Relaxed structures from a DFT study of vanadium (V, which isn't a vacancy) on Mg's site in MgF2 (P42/mnm)

They can include metastable forms and reference structures, such as a clean host or a free molecule. Learned potentials proposed many of the starting structures, and made any amorphous part.

A periodic cell (F128Mg63V, atomic moments summing to 2.8 μB), relaxed in r2SCAN with forces of up to 0.12 eV/Å left:
192
Lattice="-9.2388 -9.2388 0 9.2388 -9.2388 0 0 -9.2388 12.1788" pbc="T T T"
F -1.396 -15.265 0
Mg 0.005 -13.863 0
F -3.221 -12.459 0
F 1.401 -12.459 0
F 7.791 -10.684 0.001
F -6.024 -10.633 0.001
F -1.399 -10.639 0
F 3.218 -10.642 0
Mg -4.621 -9.232 0
Mg 0 -9.239 0
Mg 4.62 -9.245 0
F -7.791 -7.793 -0.001
F -3.218 -7.836 0
F 1.399 -7.838 0
F 6.023 -7.844 -0.001
F -6.006 -6.005 0
F -1.402 -6.018 0
F 3.221 -6.018 0
Mg -4.62 -4.619 0
Mg -0.005 -4.615 0
Mg 4.619 -4.619 0
F -3.234 -3.233 0
F 1.396 -3.212 0
V 0 0 0
Mg -2.318 -16.162 1.529
Mg 2.325 -16.153 1.532
F -3.712 -14.768 1.521
F 0.915 -14.763 1.528
F -0.913 -12.952 1.519
F -5.528 -12.949 1.52
F 3.709 -12.95 1.527
Mg -6.921 -11.555 1.53
Mg 6.913 -11.563 1.533
Mg -2.309 -11.548 1.521
Mg 2.309 -11.549 1.523
F -3.711 -10.15 1.52
F 5.521 -10.155 1.528
F 0.91 -10.15 1.519
F -5.522 -8.323 1.528
F -0.911 -8.328 1.52
F 3.71 -8.327 1.52
Mg -2.309 -6.928 1.523
Mg 2.309 -6.928 1.521
F -3.71 -5.529 1.526
F 0.912 -5.526 1.519
F -0.915 -3.715 1.528
F -0.929 -17.55 1.603
F -8.311 -10.168 1.604
Mg -4.62 -13.858 3.047
Mg -0.002 -13.857 3.047
F -3.221 -12.459 3.042
F 1.398 -12.459 3.044
F -1.4 -10.639 3.042
F 3.219 -10.638 3.044
Mg -4.617 -9.239 3.047
Mg 0 -9.239 3.038
Mg 4.616 -9.238 3.047
F -3.219 -7.839 3.044
F 1.399 -7.838 3.041
F -1.398 -6.018 3.045
F 3.22 -6.019 3.042
Mg 0.002 -4.62 3.047
Mg -0.001 -18.478 3.08
F -3.235 -17.067 3.052
F 1.404 -17.074 3.051
F 3.224 -15.254 3.055
F -1.412 -15.244 3.052
Mg 4.619 -13.859 3.051
F -7.827 -12.473 3.052
F 6.014 -12.464 3.054
F -6.004 -10.649 3.052
F 7.833 -10.643 3.052
F 0.91 -19.388 4.59
F -0.911 -17.567 4.591
F 3.71 -17.567 4.569
Mg -2.311 -16.167 4.571
Mg 2.309 -16.169 4.573
F -3.71 -14.767 4.568
F 0.909 -14.768 4.569
F 5.531 -14.769 4.569
F -5.528 -12.949 4.568
F -0.909 -12.945 4.568
F 3.708 -12.948 4.569
F 8.329 -12.947 4.569
Mg -6.928 -11.549 4.571
Mg -2.311 -11.549 4.564
Mg 2.309 -11.549 4.565
Mg 6.928 -11.548 4.574
F -3.706 -10.147 4.568
F 0.911 -10.149 4.557
F 5.528 -10.149 4.569
F -0.91 -8.328 4.556
F 3.706 -8.329 4.568
Mg -2.309 -6.929 4.565
Mg 2.31 -6.928 4.564
F 0.909 -5.532 4.569
F -1.4 -19.877 6.095
Mg 0 -18.477 6.108
F -3.222 -17.076 6.093
F 1.399 -17.078 6.095
F -6.019 -15.257 6.086
F -1.401 -15.256 6.093
F 3.22 -15.258 6.092
Mg -4.619 -13.858 6.09
Mg 0 -13.858 6.089
Mg 4.619 -13.858 6.089
F -7.838 -12.461 6.093
F -3.22 -12.459 6.087
F 1.401 -12.46 6.086
F 6.019 -12.459 6.092
F -6.017 -10.64 6.093
F -1.4 -10.638 6.083
F 3.222 -10.64 6.086
Mg -4.62 -9.239 6.089
Mg 0 -9.239 6.071
Mg 4.619 -9.239 6.089
F -3.222 -7.837 6.086
F 1.4 -7.839 6.084
F -1.401 -6.017 6.086
Mg 0 -4.619 6.089
F -0.909 -22.184 7.61
Mg -2.31 -20.788 7.615
Mg 2.309 -20.787 7.614
F -3.706 -19.387 7.61
F 0.91 -19.389 7.622
F -5.529 -17.568 7.61
F -0.911 -17.567 7.622
F 3.705 -17.569 7.61
Mg -6.928 -16.168 7.605
Mg -2.31 -16.167 7.614
Mg 2.31 -16.167 7.614
Mg 6.928 -16.167 7.608
F -8.329 -14.769 7.61
F -3.709 -14.768 7.61
F 0.909 -14.771 7.611
F 5.528 -14.768 7.61
F -5.531 -12.947 7.609
F -0.91 -12.948 7.61
F 3.71 -12.949 7.61
Mg -2.309 -11.548 7.605
Mg 2.311 -11.549 7.607
F -3.71 -10.149 7.61
F 0.911 -10.149 7.588
F -0.91 -8.328 7.589
Mg -0.002 -23.096 9.132
F -3.22 -21.697 9.136
F 1.398 -21.698 9.134
F -1.399 -19.878 9.137
F 3.219 -19.878 9.135
Mg -4.617 -18.479 9.132
Mg 0 -18.477 9.141
Mg 4.617 -18.477 9.132
F -7.834 -17.073 9.126
F -3.219 -17.078 9.135
F 1.399 -17.077 9.137
F 6.003 -17.067 9.126
F -6.015 -15.253 9.124
F -1.398 -15.258 9.135
F 3.22 -15.257 9.137
F 7.827 -15.243 9.126
Mg -4.619 -13.857 9.128
Mg 0.002 -13.859 9.132
Mg 4.62 -13.858 9.132
F -3.224 -12.462 9.124
F 1.412 -12.472 9.127
F -1.404 -10.643 9.127
F 3.235 -10.649 9.127
Mg 0.001 -9.239 9.099
F 8.31 -17.548 10.575
Mg -6.913 -16.153 10.646
Mg 6.921 -16.162 10.649
Mg -2.325 -11.563 10.647
Mg 2.317 -11.554 10.65
F 0.929 -10.167 10.575
F 0.915 -24.002 10.65
F -0.912 -22.19 10.659
F 3.71 -22.187 10.652
Mg -2.309 -20.788 10.658
Mg 2.309 -20.788 10.656
F -3.71 -19.389 10.659
F 0.91 -19.388 10.659
F 5.522 -19.393 10.65
F -5.521 -17.562 10.65
F -0.91 -17.566 10.66
F 3.711 -17.566 10.659
Mg -2.309 -16.167 10.656
Mg 2.309 -16.168 10.658
F -3.71 -14.766 10.652
F 0.912 -14.765 10.659
F 5.528 -14.767 10.658
F -0.915 -12.953 10.651
F 3.712 -12.948 10.658

A periodic cell (F128Mg63V, charge +2, atomic moments summing to 1 μB), relaxed in r2SCAN:
192
Lattice="-9.2388 -9.2388 0 9.2388 -9.2388 0 0 -9.2388 12.1788" pbc="T T T"
F -1.373 -15.308 0.001
Mg 0.001 -13.848 0
F -3.223 -12.463 0
F 1.416 -12.483 -0.001
F 6.054 -12.421 0
F 3.241 -10.656 0
F -6.064 -10.612 0
F -1.402 -10.644 -0.001
Mg -4.604 -9.238 0
Mg 0 -9.239 0
Mg 4.604 -9.239 0
F -7.949 -7.95 0.002
F 6.064 -7.866 0
F -3.241 -7.822 0
F 1.402 -7.833 0
F -6.055 -6.057 0
F -1.416 -5.995 0
F 3.223 -6.014 0
Mg -4.619 -4.62 0
Mg -0.001 -4.63 0
Mg 4.619 -4.62 0
F 1.373 -3.17 -0.001
V 0 0 -0.001
F -0.87 -17.61 1.428
F -8.371 -10.107 1.429
Mg -2.372 -16.108 1.523
F -3.724 -14.754 1.518
F 0.909 -14.818 1.504
F -5.515 -12.963 1.517
F -0.916 -12.978 1.521
F 3.719 -12.96 1.523
Mg -6.867 -11.608 1.523
Mg 2.31 -11.55 1.52
Mg -2.308 -11.549 1.517
F -3.735 -10.154 1.521
F 0.915 -10.154 1.51
F 5.576 -10.146 1.503
F -5.576 -8.331 1.504
F -0.916 -8.323 1.51
F 3.735 -8.322 1.521
Mg -2.31 -6.927 1.521
Mg 2.308 -6.927 1.517
F -3.72 -5.518 1.523
F 0.916 -5.499 1.52
F -0.909 -3.658 1.503
Mg 2.385 -16.096 1.605
Mg 6.853 -11.621 1.605
F -3.172 -17.105 3.021
F 1.38 -17.098 3.008
F -1.371 -15.31 3.022
Mg 0.002 -13.863 3.048
F -3.223 -12.463 3.031
F 1.412 -12.482 3.031
F -7.867 -12.406 3.021
F 3.242 -10.651 3.032
F -6.067 -10.611 3.022
F -1.401 -10.642 3.03
F 7.856 -10.618 3.008
Mg -4.621 -9.238 3.048
Mg 0 -9.238 3.019
Mg 4.621 -9.239 3.047
F -3.241 -7.827 3.032
F 1.401 -7.835 3.03
F -1.411 -5.995 3.032
F 3.224 -6.014 3.031
Mg -0.002 -4.613 3.047
F 3.228 -15.251 3.106
Mg -4.619 -13.858 3.055
Mg 4.619 -13.859 3.074
F 6.01 -12.466 3.105
Mg -0.001 -18.478 3.173
Mg -2.31 -11.55 4.547
F 0.915 -10.154 4.533
F -0.915 -8.323 4.534
Mg 2.31 -6.927 4.546
F 0.913 -19.391 4.606
F -0.914 -17.566 4.607
F 3.688 -17.577 4.562
Mg -2.315 -16.164 4.586
Mg 2.304 -16.174 4.609
F -3.705 -14.773 4.553
F 0.902 -14.79 4.562
F 5.53 -14.769 4.58
F -0.915 -12.962 4.558
F -5.534 -12.943 4.553
F 3.708 -12.948 4.581
F 8.337 -12.926 4.561
Mg -6.924 -11.553 4.585
Mg 2.312 -11.552 4.557
Mg 6.934 -11.543 4.609
F -3.721 -10.154 4.558
F 5.55 -10.14 4.561
F 3.722 -8.322 4.558
Mg -2.312 -6.926 4.557
F 0.916 -5.514 4.557
Mg 0 -9.239 6.026
F 1.398 -21.698 6.097
F -1.395 -19.873 6.11
F 3.221 -19.876 6.097
F -3.221 -17.079 6.097
F 1.394 -17.083 6.109
F -6.02 -15.258 6.069
F -1.398 -15.257 6.097
F 3.218 -15.259 6.11
Mg -4.619 -13.858 6.079
Mg 0 -13.858 6.089
Mg 4.619 -13.859 6.099
F -3.218 -12.457 6.069
F 1.398 -12.46 6.082
F 6.02 -12.458 6.109
F -1.394 -10.633 6.069
F 3.221 -10.637 6.081
Mg -4.619 -9.239 6.089
Mg 4.619 -9.239 6.089
F -3.221 -7.84 6.082
F 1.395 -7.844 6.068
F -1.398 -6.018 6.082
Mg 0 -4.619 6.089
Mg 0 -18.478 6.153
F -0.916 -22.203 7.622
Mg -2.31 -20.79 7.632
Mg 2.312 -20.791 7.622
F -3.722 -19.394 7.62
F 0.915 -19.393 7.645
F -5.55 -17.577 7.617
F -0.915 -17.563 7.645
F 3.722 -17.562 7.62
Mg -6.934 -16.174 7.569
Mg -2.312 -16.165 7.622
Mg 2.31 -16.167 7.632
Mg 6.924 -16.164 7.593
F -8.337 -14.791 7.617
F -3.708 -14.768 7.598
F 0.915 -14.754 7.621
F 5.534 -14.774 7.626
F -5.531 -12.948 7.598
F -0.902 -12.926 7.617
F 3.704 -12.943 7.626
Mg 2.315 -11.553 7.593
Mg -2.304 -11.542 7.569
F 0.914 -10.151 7.572
F -3.688 -10.14 7.617
F -0.913 -8.326 7.572
Mg 0.001 -9.239 9.006
Mg 0.002 -23.103 9.132
F -3.224 -21.702 9.147
F 1.411 -21.722 9.147
F -1.401 -19.881 9.149
F 3.241 -19.89 9.147
Mg -4.621 -18.477 9.131
Mg 4.621 -18.479 9.131
F -3.242 -17.065 9.147
F 1.401 -17.075 9.149
F -6.01 -15.25 9.073
F 3.223 -15.254 9.147
F -1.412 -15.234 9.147
Mg -4.619 -13.858 9.104
Mg -0.002 -13.853 9.131
Mg 4.619 -13.859 9.123
F -3.228 -12.466 9.073
Mg 0 -18.478 9.16
F -7.856 -17.098 9.171
F 6.067 -17.105 9.157
F 7.867 -15.31 9.158
F 1.371 -12.407 9.157
F -1.381 -10.619 9.171
F 3.172 -10.611 9.157
Mg -6.853 -16.096 10.574
Mg -2.385 -11.621 10.574
F 0.909 -24.058 10.676
F -0.916 -22.218 10.659
F 3.72 -22.199 10.656
Mg -2.308 -20.789 10.661
Mg 2.31 -20.79 10.658
F -3.735 -19.394 10.658
F 0.916 -19.393 10.668
F 5.576 -19.385 10.675
F -5.576 -17.571 10.675
F -0.915 -17.562 10.668
F 3.735 -17.562 10.658
F 8.371 -17.609 10.75
Mg -2.31 -16.166 10.658
Mg 2.308 -16.168 10.661
Mg 6.866 -16.108 10.656
F -3.72 -14.756 10.656
F 5.515 -14.754 10.661
F 0.915 -14.739 10.657
F 3.724 -12.963 10.661
F -0.909 -12.899 10.675
Mg 2.372 -11.609 10.655
F 0.87 -10.107 10.75
F -1.29 -10.528 12.176

A periodic cell (F52Mg25V, charge +3), relaxed in HSE06 with forces of up to 0.15 eV/Å left:
78
Lattice="9.2388 0 -3.0447 0 4.6194 -9.1341 4.6194 9.2388 0" pbc="T T T"
F 8.387 5.471 -10.877
Mg 6.781 7.068 -10.652
F 10.194 8.255 -10.677
F 10.175 12.941 -10.678
F 8.411 10.056 -10.625
Mg 11.437 11.455 -10.551
F 6.059 6.005 -9.176
F 10.611 5.973 -9.211
F 7.881 7.743 -9.175
F 7.842 12.447 -9.154
F 12.477 12.504 -9.2
Mg 4.655 4.614 -9.143
F 1.256 5.868 -9.138
F 3.187 7.816 -9.148
Mg 9.299 9.122 -9.109
Mg 4.589 9.281 -9.147
F 10.635 10.591 -9.053
F 6.028 10.682 -9.145
Mg 9.24 4.613 -8.929
F 5.48 13.003 -7.836
F 3.678 5.533 -7.668
F 5.522 8.348 -7.673
F 12.975 10.206 -7.674
F 5.53 3.708 -7.605
Mg 6.922 6.936 -7.599
F 10.18 8.274 -7.575
F 8.394 10.05 -7.614
F 3.695 10.202 -7.647
Mg 7.097 11.418 -7.637
Mg 11.539 11.558 -7.573
F 8.294 5.497 -7.541
Mg 2.439 7.01 -7.532
F 3.169 3.258 -6.152
Mg 4.655 9.276 -6.158
F 6.014 10.703 -6.162
Mg 4.591 4.661 -6.119
F 5.998 6.041 -6.097
F 10.62 5.971 -6.143
F 7.866 7.816 -6.081
Mg 9.272 9.196 -6.059
F 7.849 3.155 -6.016
Mg 9.208 4.582 -6.02
F 3.242 7.887 -6.036
F 10.693 10.6 -6.026
Mg 2.324 2.299 -4.605
F 5.469 3.808 -4.564
F 3.683 5.585 -4.604
Mg 11.424 6.847 -4.646
Mg 2.312 6.929 -4.567
Mg 6.941 6.922 -4.579
F 5.57 8.36 -4.638
F 8.332 10.149 -4.573
Mg 6.766 2.44 -4.541
F 0.889 3.651 -4.502
F 10.169 3.656 -4.531
F 8.341 5.51 -4.505
F 10.185 8.325 -4.51
F 8.381 0.854 -4.338
Mg 4.625 9.242 -3.248
F 3.229 3.266 -3.126
Mg 4.564 4.736 -3.07
F 1.386 1.353 -2.978
F 6.02 1.412 -3.024
F 7.835 3.176 -3.033
Mg 9.274 4.576 -3.031
F 10.676 6.041 -3.03
F 5.981 6.116 -3.003
F 3.253 7.884 -2.967
F 7.804 7.853 -3.003
F 12.606 7.988 -3.038
Mg 9.207 9.244 -3.035
Mg 2.426 2.403 -1.628
F 5.452 3.802 -1.554
F 3.688 0.917 -1.5
F 3.668 5.602 -1.501
Mg 7.081 6.79 -1.527
F 5.474 8.387 -1.301
V 0.002 0 -0.001

A periodic cell (F52Mg25V, charge +2, net moment 1 μB), relaxed in HSE06:
78
Lattice="9.2388 0 -3.0447 0 4.6194 -9.1341 4.6194 9.2388 0" pbc="T T T"
F 8.373 5.482 -10.774
Mg 6.849 7.004 -10.657
F 10.178 8.288 -10.674
F 10.17 12.943 -10.673
F 8.379 10.104 -10.639
Mg 11.472 11.48 -10.573
F 6.049 6.007 -9.162
F 10.629 6.001 -9.179
F 7.863 7.781 -9.161
F 12.463 12.474 -9.167
V 0.002 4.619 -9.133
Mg 4.646 4.614 -9.138
F 1.279 5.895 -9.137
F 3.185 7.811 -9.143
Mg 9.268 9.169 -9.117
Mg 4.603 9.254 -9.14
F 10.634 10.604 -9.077
F 6.015 10.668 -9.141
F 7.835 12.461 -9.146
Mg 9.239 4.615 -9.028
F 5.491 12.991 -7.732
F 5.53 3.708 -7.606
F 3.688 5.534 -7.648
F 8.311 5.507 -7.585
Mg 6.926 6.931 -7.604
F 5.52 8.336 -7.644
F 10.164 8.294 -7.591
F 8.361 10.097 -7.614
F 3.699 10.179 -7.635
F 12.967 10.179 -7.635
Mg 7.022 11.477 -7.63
Mg 11.545 11.553 -7.584
Mg 2.397 6.989 -7.546
F 3.186 3.247 -6.13
Mg 4.605 4.643 -6.105
Mg 9.219 4.595 -6.058
F 6.009 6.031 -6.093
F 10.626 5.985 -6.127
F 7.854 7.826 -6.085
F 3.237 7.872 -6.051
Mg 9.258 9.215 -6.074
Mg 4.644 9.262 -6.12
F 6.013 10.681 -6.135
F 7.85 3.176 -6.043
F 10.677 10.61 -6.048
Mg 2.318 2.304 -4.594
F 5.502 3.761 -4.564
F 3.699 5.563 -4.587
Mg 2.312 6.929 -4.567
Mg 6.937 6.926 -4.574
Mg 11.466 6.869 -4.632
F 5.552 8.35 -4.593
F 8.333 10.15 -4.572
Mg 6.841 2.381 -4.548
F 0.896 3.678 -4.544
F 10.164 3.679 -4.543
F 8.343 5.521 -4.534
F 10.175 8.323 -4.53
F 8.372 0.866 -4.446
Mg 4.624 9.242 -3.15
F 3.229 3.253 -3.101
Mg 4.595 4.688 -3.061
F 1.4 1.383 -3.011
F 6.028 1.397 -3.032
F 7.848 3.189 -3.037
Mg 9.26 4.604 -3.038
F 10.678 6.047 -3.035
F 6 6.076 -3.017
F 3.234 7.857 -2.999
F 7.814 7.851 -3.017
F 12.584 7.963 -3.041
Mg 9.217 9.243 -3.04
Mg 2.391 2.378 -1.605
F 3.693 0.915 -1.505
F 5.484 3.754 -1.539
F 3.685 5.569 -1.504
Mg 7.014 6.854 -1.521
F 5.49 8.376 -1.404

A periodic cell (F52Mg25V, charge +1, net moment 2 μB), relaxed in HSE06:
78
Lattice="9.2388 0 -3.0447 0 4.6194 -9.1341 4.6194 9.2388 0" pbc="T T T"
F 8.346 5.511 -10.691
Mg 6.893 6.965 -10.655
F 10.163 8.311 -10.665
F 10.158 12.946 -10.664
F 8.35 10.127 -10.648
Mg 11.517 11.519 -10.621
F 10.635 6.011 -9.153
V 0.003 4.619 -9.131
Mg 4.634 4.616 -9.135
Mg 9.241 4.617 -9.074
F 1.364 5.978 -9.137
F 6.035 6.014 -9.146
F 3.206 7.825 -9.137
F 7.851 7.813 -9.145
Mg 4.614 9.243 -9.138
Mg 9.255 9.207 -9.126
F 10.638 10.626 -9.114
F 6.012 10.661 -9.137
F 7.829 12.465 -9.139
F 12.462 12.466 -9.148
F 0.898 3.724 -7.647
F 5.529 3.708 -7.61
F 3.701 5.53 -7.629
F 8.323 5.52 -7.597
Mg 6.929 6.931 -7.607
Mg 2.349 6.955 -7.583
F 5.528 8.335 -7.628
F 10.158 8.315 -7.603
F 8.346 10.126 -7.614
F 3.707 10.161 -7.624
F 12.956 10.161 -7.625
Mg 6.975 11.513 -7.617
Mg 11.546 11.551 -7.603
F 3.205 3.231 -6.106
F 7.845 3.2 -6.071
Mg 4.614 4.63 -6.096
Mg 9.232 4.609 -6.072
F 6.016 6.024 -6.092
F 10.634 6.006 -6.103
F 7.847 7.833 -6.087
F 3.228 7.851 -6.076
Mg 4.631 9.248 -6.106
Mg 9.249 9.227 -6.082
F 10.658 10.627 -6.072
F 6.018 10.658 -6.107
Mg 2.316 2.306 -4.576
Mg 6.888 2.344 -4.561
F 0.906 3.696 -4.553
F 5.517 3.731 -4.564
F 10.156 3.696 -4.554
F 3.705 5.543 -4.575
F 8.335 5.523 -4.55
Mg 2.312 6.929 -4.567
Mg 6.934 6.926 -4.571
Mg 11.514 6.902 -4.596
F 5.54 8.338 -4.581
F 8.334 10.149 -4.569
F 10.162 8.327 -4.549
F 12.966 10.132 -4.53
F 3.225 3.232 -3.064
Mg 4.608 4.65 -3.052
Mg 4.622 9.241 -3.105
F 1.401 1.392 -3.03
F 6.034 1.392 -3.039
F 7.851 3.197 -3.041
Mg 9.249 4.614 -3.04
F 6.011 6.045 -3.033
F 10.657 6.032 -3.041
F 3.228 7.846 -3.025
F 7.828 7.843 -3.032
F 12.499 7.879 -3.042
Mg 9.229 9.241 -3.043
Mg 2.346 2.339 -1.557
F 3.704 0.912 -1.514
F 5.513 3.731 -1.531
F 3.7 5.546 -1.513
Mg 6.97 6.893 -1.523
F 5.516 8.347 -1.487

A periodic cell (F52Mg25V, net moment 3 μB), relaxed in HSE06 with forces of up to 0.15 eV/Å left:
78
Lattice="9.2388 0 -3.0447 0 4.6194 -9.1341 4.6194 9.2388 0" pbc="T T T"
Mg 6.92 6.934 -10.651
F 8.329 10.139 -10.652
F 8.314 5.543 -10.591
F 10.154 8.327 -10.649
Mg 11.531 11.532 -10.65
F 10.142 12.943 -10.649
Mg 4.617 4.625 -9.133
Mg 9.24 4.619 -9.108
F 6.007 6.031 -9.129
F 10.647 6.024 -9.132
F 1.446 6.058 -9.135
F 7.829 7.847 -9.13
F 3.238 7.857 -9.134
Mg 9.239 9.229 -9.13
Mg 4.625 9.253 -9.138
F 10.633 10.632 -9.129
F 6.018 10.654 -9.134
F 7.833 12.467 -9.134
F 12.451 12.454 -9.133
F 5.526 3.71 -7.615
F 3.715 5.533 -7.606
F 8.33 5.529 -7.598
Mg 2.33 6.945 -7.606
Mg 6.929 6.929 -7.611
F 5.534 8.338 -7.616
F 10.149 8.325 -7.609
F 3.711 10.149 -7.611
F 8.331 10.144 -7.613
F 12.954 10.151 -7.625
Mg 6.943 11.544 -7.607
Mg 11.547 11.548 -7.612
F 0.927 3.693 -7.545
F 3.235 3.211 -6.083
F 7.826 3.228 -6.093
Mg 4.623 4.62 -6.09
Mg 9.235 4.614 -6.081
F 6.022 6.021 -6.089
F 10.636 6.012 -6.094
F 3.227 7.845 -6.084
F 7.841 7.837 -6.089
Mg 4.628 9.244 -6.097
Mg 9.239 9.237 -6.088
F 6.037 10.629 -6.086
F 10.628 10.646 -6.095
Mg 2.316 2.309 -4.566
Mg 6.92 2.313 -4.571
F 0.909 3.706 -4.553
F 5.532 3.714 -4.565
F 10.152 3.708 -4.567
F 3.714 5.532 -4.569
F 8.329 5.52 -4.562
Mg 2.312 6.929 -4.567
Mg 6.934 6.928 -4.567
Mg 11.533 6.913 -4.572
F 5.533 8.329 -4.58
F 10.148 8.325 -4.572
F 8.336 10.147 -4.563
F 12.935 10.164 -4.633
Mg 4.623 9.238 -3.071
F 1.412 1.404 -3.045
F 6.03 1.39 -3.044
F 3.23 3.225 -3.05
F 7.845 3.203 -3.044
Mg 4.624 4.628 -3.048
Mg 9.237 4.604 -3.04
F 6.034 6.011 -3.049
F 10.625 6.001 -3.044
F 3.216 7.833 -3.046
F 7.856 7.826 -3.049
F 12.417 7.799 -3.043
Mg 9.246 9.232 -3.045
F 5.548 8.314 -1.587
F 3.721 0.915 -1.529
Mg 2.332 2.325 -1.528
F 5.534 3.719 -1.526
F 3.709 5.53 -1.529
Mg 6.943 6.924 -1.527
V 0.002 0 0

A periodic cell (F52Mg25V, charge -1, net moment 4 μB), relaxed in HSE06 with forces of up to 0.15 eV/Å left:
78
Lattice="9.2388 0 -3.0447 0 4.6194 -9.1341 4.6194 9.2388 0" pbc="T T T"
F 8.333 10.14 -10.652
F 8.309 5.55 -10.579
Mg 6.918 6.936 -10.649
F 10.153 8.327 -10.648
Mg 11.531 11.532 -10.649
F 10.145 12.944 -10.648
V 0.003 4.62 -9.133
Mg 4.616 4.626 -9.133
Mg 9.237 4.621 -9.107
F 6.001 6.034 -9.124
F 10.648 6.023 -9.129
F 1.445 6.058 -9.134
F 3.237 7.856 -9.134
F 7.825 7.853 -9.124
Mg 9.238 9.23 -9.129
Mg 4.625 9.252 -9.137
F 10.634 10.631 -9.126
F 6.021 10.651 -9.133
F 7.835 12.465 -9.133
F 12.454 12.451 -9.13
F 5.527 3.711 -7.614
F 3.712 5.532 -7.604
F 8.329 5.531 -7.595
Mg 2.329 6.945 -7.605
Mg 6.927 6.93 -7.611
F 5.532 8.337 -7.612
F 10.148 8.325 -7.609
F 3.71 10.15 -7.61
F 8.334 10.146 -7.609
F 12.952 10.15 -7.624
Mg 6.943 11.543 -7.607
Mg 11.547 11.548 -7.611
F 0.929 3.694 -7.543
F 3.235 3.212 -6.083
F 7.828 3.228 -6.093
Mg 4.623 4.62 -6.09
Mg 9.236 4.613 -6.081
F 6.022 6.02 -6.088
F 10.637 6.012 -6.095
F 3.226 7.845 -6.083
F 7.841 7.837 -6.09
Mg 4.626 9.244 -6.096
Mg 9.24 9.237 -6.088
F 6.035 10.63 -6.085
F 10.628 10.646 -6.095
Mg 2.316 2.309 -4.568
Mg 6.92 2.314 -4.571
F 0.91 3.707 -4.554
F 5.529 3.711 -4.569
F 10.153 3.708 -4.569
F 3.715 5.533 -4.569
F 8.331 5.52 -4.566
Mg 2.312 6.929 -4.567
Mg 6.937 6.927 -4.567
Mg 11.534 6.912 -4.573
F 5.534 8.327 -4.584
F 10.151 8.326 -4.574
F 8.336 10.146 -4.564
F 12.934 10.163 -4.636
F 3.228 3.226 -3.052
F 6.038 6.004 -3.054
F 7.862 7.823 -3.054
Mg 4.626 9.236 -3.072
F 1.41 1.406 -3.048
F 6.028 1.393 -3.046
F 7.842 3.207 -3.045
Mg 4.625 4.627 -3.049
Mg 9.238 4.605 -3.041
F 10.626 6.002 -3.044
F 3.215 7.834 -3.049
F 12.418 7.8 -3.044
Mg 9.247 9.232 -3.045
F 5.553 8.308 -1.599
F 3.718 0.913 -1.53
Mg 2.332 2.325 -1.529
F 5.53 3.718 -1.526
F 3.71 5.531 -1.53
Mg 6.945 6.921 -1.53

A periodic cell (F52Mg25V, charge +3), relaxed in DD-RSH-CAM:
78
Lattice="9.2388 0 -3.0447 0 4.6194 -9.1341 4.6194 9.2388 0" pbc="T T T"
F 8.407 5.451 -10.906
Mg 6.761 7.087 -10.652
F 10.195 8.259 -10.672
F 10.172 12.949 -10.672
F 8.435 10.049 -10.626
Mg 11.435 11.457 -10.537
F 6.051 6.025 -9.177
F 10.611 5.976 -9.199
F 3.166 7.797 -9.152
F 7.859 7.755 -9.176
F 7.852 12.424 -9.154
F 12.477 12.5 -9.186
V 0.002 4.619 -9.133
Mg 4.653 4.619 -9.142
F 1.232 5.845 -9.136
Mg 9.303 9.117 -9.106
Mg 4.582 9.282 -9.148
F 6.052 10.667 -9.149
F 10.642 10.6 -9.048
Mg 9.238 4.614 -8.907
F 5.46 13.021 -7.868
F 3.683 5.532 -7.661
F 5.502 8.354 -7.671
F 12.973 10.199 -7.677
F 5.526 3.724 -7.606
Mg 6.915 6.939 -7.599
F 10.18 8.275 -7.577
F 8.41 10.038 -7.614
F 3.696 10.195 -7.645
Mg 7.114 11.397 -7.642
Mg 11.529 11.56 -7.565
F 8.303 5.499 -7.537
Mg 2.439 7.009 -7.528
F 3.177 3.236 -6.159
Mg 4.653 9.275 -6.161
F 6.033 10.694 -6.165
Mg 4.591 4.667 -6.119
F 6.007 6.045 -6.096
F 10.628 5.982 -6.138
F 7.856 7.812 -6.083
Mg 9.272 9.191 -6.059
F 7.83 3.164 -6.013
Mg 9.21 4.582 -6.018
F 3.235 7.875 -6.04
F 10.685 10.622 -6.02
Mg 11.424 6.848 -4.65
Mg 2.334 2.298 -4.613
F 5.453 3.819 -4.565
F 3.683 5.583 -4.601
Mg 2.312 6.929 -4.566
Mg 6.948 6.918 -4.58
F 5.56 8.358 -4.643
F 8.337 10.133 -4.572
Mg 6.749 2.46 -4.536
F 0.89 3.658 -4.501
F 10.167 3.662 -4.533
F 8.361 5.503 -4.507
F 10.18 8.325 -4.517
F 8.401 0.837 -4.308
Mg 4.626 9.242 -3.272
F 3.222 3.257 -3.13
Mg 4.56 4.741 -3.072
F 1.386 1.357 -2.992
F 6.01 1.434 -3.024
F 7.811 3.191 -3.03
Mg 9.282 4.575 -3.03
F 6.004 6.103 -3.002
F 10.697 6.06 -3.026
F 7.812 7.832 -3.001
F 3.252 7.881 -2.978
F 12.63 8.011 -3.04
Mg 9.21 9.239 -3.036
Mg 2.428 2.4 -1.642
F 5.428 3.809 -1.553
F 3.691 0.909 -1.507
F 3.668 5.598 -1.506
Mg 7.103 6.771 -1.526
F 5.454 8.407 -1.272
